First-principles data

Formula & Space group & System & expt. & Functional & Remark & Result \\
\hline
intermetallic Li$_{3}$Ga$_{2}$ & #166 & (0001) facet, 18.4 Å thick film & - & MS2 & doubtful: it includes the strain energy of another functional's geometry & surface energy 1.99 J/m2 \\
Ge2 N1 O1 P1 & #9 & - & - & PBEsol & - & bulk modulus 48 GPa \\
ordered MoS$_{1.5}$Se$_{0.5}$ & #31 & neutral S vacancy (site 1 of 3), relative to the pure elements, supercell of 24 atoms & - & MACE-MPA-0+D3(BJ) (machine-learned potential) & - & formation energy 3.17 eV \\
titanium tin sulfide TiSnS$_{4}$ & #10 & two-dimensional structure, 2 ML & - & PBE+D3(BJ) & - & mean distance to the nearest neighbour 2.464 Å; height between the outermost atoms 8.590 Å; mean spacing of the layers 5.665 Å \\
CoNiSi2 & Pmc21 & (010) surface, 17.3 Å film & - & SevenNet-0 (machine-learned potential) & - & surface energy 2.73 J/m2 \\
titanium niobium boride TiNbB$_{2}$ & #38 & Zr dopant on a Nb site, substitution level 1/7 & - & LDA & - & density of states within about 0.4 eV of the Fermi level 0.462 states/eV per atom \\
yttrium indium nitride Y$_{2}$InN$_{3}$ & #164 & neutral Y on the In site, relative to the pure elements, supercell of 24 atoms & - & r2SCAN & - & formation energy -3.84 eV \\
LiAg & - & (110) film, about 13 Å thick, with Hf for the outermost Li & - & r2SCAN & - & work function 3.93 eV \\
BaSrTi2O6 & Fm-3m & - & - & PBEsol & doubtful: the cell and its end members may not have kept one structure & energy of mixing from SrTiO3 and BaTiO3 in the I4/mcm structure 8.129 meV/atom \\
ordered Y$_{3}$Sc$_{0.5}$In$_{0.5}$N$_{4}$ & #12 & Zr dopant on an Y site (site 2 of 3), substitution level 1/12 & - & PBE & - & calculated widest gap near the Fermi level 0.513 eV; calculated gap between filled and empty levels 0.000 eV \\
intermetallic Ag$_{2}$CuAl$_{2}$ & #71 & (010) facet, 3.9 Å thick film & - & PBE & - & work function 4.07 eV \\
ordered Al$_{1.5}$In$_{0.5}$BPAs$_{2}$ & #5 & - & - & PBE & - & volume 20.1 Å³/atom \\
AuCu I & - & Ag dopant on a Cu site, substitution level 1/16 & - & PW91 & - & density of states within about 0.4 eV of the Fermi level 0.276 states/eV per atom \\
thallous oxide & #166 & two-dimensional structure, 2 ML & - & rev-vdW-DF2 & - & ionization energy 4.91 eV \\
InTeI & - & Sb substituting for Te in a sheet, 12.5% Sb & - & HSE06@PBE & doubtful & electron affinity 5.37 eV \\
Al3GaP4 & Cm & (010) surface, 5.8 Å film & - & PBEsol & - & calculated band gap 1.16 eV \\
Cu2HgZn & Pmmm & (110) surface, 8.6 Å film & - & PW91 & - & density of states within about 0.2 eV of the Fermi level 0.334 states/eV per atom \\
indium(III) phosphide & - & slab model of the (110) surface, thickness ≈ 8 Å, Al substituted for the outermost In & - & PBEsol & - & work function 5.07 eV \\
infinite-layer SrFeO$_{2}$ & - & - & ordered moment 3.6 μB (for Fe, 10 K, neutron powder diffraction) & PBE & - & density of states within about 0.4 eV of the Fermi level 0.486 states/eV per atom; spin polarisation near the Fermi level -66.62 %; largest spin moment on one atom 2.879 μB \\
matlockite-type BaFI & P4/nmm & (100) surface, 6.9 Å film & - & PBE & - & electron affinity 0.94 eV \\
MnP-type palladium monogermanide & #62 & (001) facet, 12.4 Å thick film & - & PBEsol & - & density of states within about 0.2 eV of the Fermi level 0.434 states/eV per atom \\
C11b molybdenum digermanide & - & (001) facet, 12.3 Å thick film & - & PBEsol & - & work function 4.44 eV \\
Mo & Im-3m & (001) surface, 7.8 Å film & work function 4.5 eV (single crystal, (001) face, thermionic emission) & r²SCAN+rVV10 & - & work function 4.04 eV \\
2H-AuAlO$_{2}$ & #194 & - & - & PBEsol & - & lattice constant a 2.898 Å; lattice constant c 12.17 Å \\
Y2Sc2InN5 & R3m & neutral Sc vacancy (site 1 of 2), 30-atom cell & - & r2SCAN & doubtful: the moment doesn't fit the electron count, so bands are partly filled on this k-mesh & net spin moment of the cell 2.723 μB; largest spin moment on one atom 0.285 μB \\
rhombohedral graphite (carbon) & #166 & - & volume 8.74 Å³/atom (diffraction) & LDA & doubtful: the k-mesh, or the interpolation on it, may be too coarse & volume 8.4 Å³/atom \\
C1 Hf1 N1 W1 & #157 & - & - & r2SCAN & - & formation energy -0.67 eV/atom \\
Ta3VO10 & P-4 & neutral Ta vacancy (4-fold site), 28-atom cell & - & PBE+U & - & net spin moment of the cell 5 μB; largest spin moment on one atom 1.172 μB \\
nickel(II) tungstate & #13 & (001) facet, 4.9 Å thick film & - & PBEsol & - & electron affinity 6.04 eV \\
copper thallium selenide Cu$_{2}$TlSe$_{2}$ & #139 & (100) facet, 5.7 Å thick film & - & PBEsol & - & mean distance to the nearest neighbour 2.470 Å; distance between the film's outermost nuclei 4.554 Å; shortest distance between two atoms 2.277 Å \\
ordered Al$_{0.875}$In$_{0.125}$P$_{0.375}$As$_{0.25}$Sb$_{0.375}$ & #6 & - & - & vdW-DF-C09 & doubtful: it includes the strain energy of another functional's geometry & formation energy -0.30 eV/atom \\
rutile-type tungsten(IV) oxide & - & (100) facet, 7.5 Å thick film & WO2 (P21/c): work function 4.95 eV & PBE & - & work function 6.02 eV \\